First-principles data

Formula, Space group, Theory, Result, measured
NiBr2, R-3m, PBE, maximum atomic magnetic moment μ_max 1.39 Bohr magnetons; μ_0M_s 0.00 T; FM stabilisation energy against the most favourable competing order -2 meV per magnetic atom, ordered moment = 2 μB (for Ni)
BeF6Pd, P-1, r²SCAN+rVV10, density 4.26 g cm⁻³; decomposition energy ΔE_d (compound minus competing phases) 36 meV per atom, -
BeLiN, P6_3mc, r²SCAN+rVV10, volume 8 Å³ per atom, BeLiN (P21/c): volume = 8.58 Å³/atom (diffraction)
BeGe2S6Sr, I4/mcm, r2SCAN, density 3.01 g cm⁻³; decomposition energy ΔE_d (compound minus competing phases) 2 meV per atom; cohesive energy of the solid 4.10 eV/atom, -
BrIrSe, Pmn2_1, r²SCAN+rVV10, ΔE_f -0.2 eV/atom, -
Au3ClCs2Se2, R-3m, PBE, ΔE_f -0.8 eV/atom, -
lead iodide, P4_2/mnm, HSE06, calculated minimum direct band gap 2.90 eV, PbI2 (P-3m1): band gap = 2.55 eV
H6Rb3Y, P2_1/c, PBE, volume 23 Å³ per atom, -
CaRhPdP2, I-4m2, r2SCAN, bulk modulus K 136 GPa, -
Be2EuGe2Li2, P6_3/mmc, r²SCAN+rVV10, density 4.73 g cm⁻³; decomposition energy ΔE_d (compound minus competing phases) 23 meV per atom; cohesive energy of the solid 3.49 eV/atom; electronic density of states at the Fermi level N(E_F) 0.47 per eV per atom, -
Nb6SeTi3, Cmcm, r2SCAN, magnetization M 0.0 μB per atom, -
OSb2Yb4, I4/mmm, "r²SCAN, from the elastic constants", longitudinal elastic wave velocity of the polycrystalline aggregate 3.49 km/s; shear-wave speed in the polycrystal 2.06 km/s; elastic Debye temperature 233 K, -